Simulation summary

Calculations on C₁₄H₂₄Ge₂ (C2/m, monoclinic) with rVV10 (remark: doubtful) yield a harmonic mean of the directional hole effective masses of 2.572 m₀. Calculations on CrTe2 (Pnnm) with DFT-r2SCAN (remark: not the ground state) yield a magnetic moment per atom of 0.00 μ_B/atom. Experiment gives CrTe2 (P-3m1) a saturation moment per atom of 0.5667 μB. Calculations on HfMoN2 (P-6m2) (at 8 GPa) with DFT-PBEsol yield a DOS near E_F (about ±0.2 eV) of 0.365 states/eV per atom. Calculations on Cr3AlN2 (P63/mmc) with SevenNet-l3i5 (machine-learned potential) yield an arithmetic mean of the Voigt and Reuss shear moduli of 44.23 GPa, a Hill-averaged Young's modulus of 117.2 GPa, an elastic constant C11 of 151.5 GPa, an elastic constant C12 of 77.10 GPa, an elastic constant C13 of 86.53 GPa and an elastic constant C33 of 214.9 GPa.